Calculated properties

With DFT (PBEsol), we obtain for tetragonal CaAl<sub>2</sub>Se<sub>2</sub>S<sub>2</sub> (No. 81) (remark: doubtful) a harmonic average of the effective mass of holes over crystal directions of 1.305 m₀.
Calculations on rhombohedral iron platinum (No. 166) with DFT-LDA (remark: doubtful: it includes the strain energy of another functional's geometry) yield a ΔH<sub>f</sub> of -0.02 eV/atom. Measurements on FePt (P4/mmm) find a formation enthalpy of -46 kJ/mol (high-temperature direct synthesis calorimetry).